Computed values

According to r2SCAN, FeSn [Cmmm] has a volume of 18.4 Å³/atom. As measured, FeSn (P6/mmm) has a volume of 18.15 Å³/atom (diffraction).
At the MACE-MPA-0+D3(BJ) (machine-learned potential) level, Zn3CdO2S2 [C2] shows a volume of 16.4 Å³/atom.
At the PBEsol level, TaNbAsP [Cm] shows a volume of 16.3 Å³/atom.
According to r2SCAN+D3(BJ)-ATM, Li2TiO3 [Cmmm] has a volume of 9.1 Å³/atom. In experiments on Li2TiO3 (C2/c), the volume is 8.86 Å³/atom (diffraction).
According to rigid-ion Morse (force field), MgSnO3 [Pnma] has a volume of 11.1 Å³/atom.
At the r2SCAN level, ordered Ca0.5Sr2.5As2 [P-3m1] shows a volume of 32.2 Å³/atom.
According to WC, stishovite (SiO2) [P4_2/mnm] has a volume of 7.9 Å³/atom. In experiments on it, the volume is 7.75 Å³/atom (diffraction).
According to MACE-MPA-0+D3(BJ) (machine-learned potential), CsLiCu2Br4 [I222] (-1% [100] uniaxial strain) has a volume of 31.3 Å³/atom.